First-principles data

Task: estimate the PBE result for BaGa2As2 (P21/c) (+1.2% biaxial strain in the (001) plane).
Answer: volume per atom 27 Å^3/atom
In the lab, unstrained BaGa2As2 (P21/c) shows a volume of 25.62 Å³/atom (200 K, diffraction).

Q: What does PET-MAD-S 1.6 (machine-learned potential) give for zinc-blende HgSe (F-43m) (+1.2% biaxial strain in the (111) plane)?
A: The strain energy is 2.105 meV per atom and the average in-plane stress (tensile positive) is 0.938 GPa.

Q: What does PBEsol give for VSnO4 (Cmmm, orthorhombic) (sheared by +1.2% between the [100] and [001] axes)?
A: The magnetic moment is 0.2 μ_B/atom.

Q: What does PBE give for CoNiAl2 (Cmcm, orthorhombic) (biaxially strained by -1% in the (001) plane)?
A: The magnetic moment is 0.1 μ_B/atom.

Q: What does MACE-MPA-0 (machine-learned potential) give for Hf2TiMoSi2 (P2_1/m, monoclinic)?
A: The incompressibility is 177 GPa.

Q: What does r2SCAN give for VHfZrNbO8 (I-4, tetragonal) (at 1.5 GPa)?
A: The max. atomic spin moment m_s is 1.489 μ_B.

Q: What does revTPSS give for TiTaHfAl9 (Fmm2)?
A: The volume per atom is 16 Å^3/atom.

Q: What does PBE give for rock-salt iron mononitride (using the VN cell parameters)?
A: The mean nearest-neighbour (NN) spacing is 2.058 Å and the average of the 6 shortest interatomic distances from the Fe site is 2.058 Å.

Task: estimate the PBEsol result for TiNbCo4 (F-43m, cubic).
Answer: magnetic moment 0.1 μ_B/atom

Q: What does PBEsol give for Ru3HgC (Pm-3m, cubic) (ε_[110] = -1%, uniaxial) (remark: doubtful)?
A: The volume per atom is 13 Å^3/atom.

Q: What does LDA give for Y2Zn17 (R-3m, rhombohedral) (ε_[0001] = +2.4%, uniaxial)?
A: The electronic density of states near the Fermi level (within about 0.4 eV) is 0.235 states/eV per atom.

Task: estimate the PBEsol result for ZrSi3O8 (C2, monoclinic) (remark: doubtful).
Answer: directional harmonic mean hole mass ⟨1/m_h*⟩⁻¹ 2.342 m_e

Task: estimate the PBE+D3 result for wurtzite gallium mononitride (biaxially strained by +3% in the (11-20) plane).
Answer: strain energy 22.92 meV per atom and average in-plane stress (tensile positive) 10.09 GPa

Task: estimate the PBEsol result for Mn4Te3Se (R-3m, rhombohedral) (ε_[0001] = -0.75%, uniaxial).
Answer: max. atomic spin moment m_s 3.933 μ_B, strain energy 0.320 meV per atom and stress along the uniaxial loading direction (positive for tension) -0.474 GPa

Task: estimate the PBEsol result for InBPAs (Pmm2, orthorhombic).
Answer: incompressibility 90 GPa

Task: estimate the PET-OMat-S (machine-learned potential) result for PdFe3 (Fm-3m, cubic).
Answer: incompressibility 166 GPa

Task: estimate the r²SCAN+rVV10 result for NbOI2 (niobium oxydiiodide) (C2, monoclinic) (ε_[001] = -2%, uniaxial).
Answer: volume per atom 27 Å^3/atom

Task: estimate the RPBE result for SrMnSbF (P4/nmm, tetragonal).
Answer: max. atomic spin moment m_s 3.498 μ_B

Task: estimate the PBEsol result for TlGaPAs (Pmm2, orthorhombic) (biaxially strained by -1.5% in the (001) plane).
Answer: longest Tl–X distance (X = first-shell neighbor) 2.643 Å and ε_zz (z normal to the (001) plane) 1.515 %

Q: What does PBE+U give for NaV6CuO12 (P2, monoclinic)?
A: The max. atomic spin moment m_s is 1.860 μ_B.

Task: estimate the BLYP+D3 result for zinc-blende ZnTe (biaxially strained by +1.2% in the (001) plane).
Answer: lowest optical phonon frequency at Γ (imaginary shown as negative) 175.7 cm-1

Q: What does PBE give for β-plumbic oxide (uniaxial strain ∥ [110]: +1.6%, transverse dimensions constant) (remark: without LO-TO splitting)?
A: The ω_max(Γ) is 567 cm-1.
When unstrained PbO2 (P42/mnm) is measured, the highest zone-centre phonon is 653 cm⁻¹ (Raman).

Task: estimate the PBEsol result for HfSi3O8 (P3) (on the lattice of GeSi3O8).
Answer: mean nearest-neighbour (NN) spacing 1.628 Å and average of the 4 shortest interatomic distances from the Hf site 1.915 Å

Q: What does HSE06@PBE give for Sr2HfSnO6 (I4/m, tetragonal) (biaxially strained by +1.5% in the (001) plane)?
A: The calculated band gap E_g is 5.7 eV.

Task: estimate the MACE-MPA-0 (machine-learned potential) result for Ga4HfGeSi2O14 (Cm, monoclinic) (remark: without LO-TO splitting).
Answer: ω_max(Γ) 1030 cm-1

Q: What does PBE+D3(BJ) give for Ga4Te2SeS (P3m1, trigonal) (ε_[11-20] = -0.8%, uniaxial) (remark: doubtful: the gap is so narrow that the bands may be crossed or inverted)?
A: The calculated smallest direct gap is 0.032 eV.

Task: estimate the rev-vdW-DF2 result for SnO (tin(II) oxide) (Fm-3m, cubic).
Answer: E − E(Cmce, form 1) 308.4 meV per atom

Task: estimate the PET-OMat-S (machine-learned potential) result for Cd2STe (R3m, rhombohedral).
Answer: volume per atom 31 Å^3/atom

Task: estimate the HSE06@PBE result for Ga2SeS (P-6m2, hexagonal) (ε_[1-100] = -2%, uniaxial).
Answer: calculated band gap E_g 1.9 eV

Q: What does PBEsol give for InGaSb2 (P3m1) (-3% uniaxial strain along [0001])?
A: The mean lateral strain ε_lat is 0.722 %.

Q: What does rev-vdW-DF2 give for ZrPtS4 (P2/m) (+1.5% biaxial strain in the (100) plane)?
A: The volume per atom is 21 Å^3/atom.

Task: estimate the r2SCAN result for GeSi2 (Imma, orthorhombic).
Answer: calculated band gap E_g 0.7 eV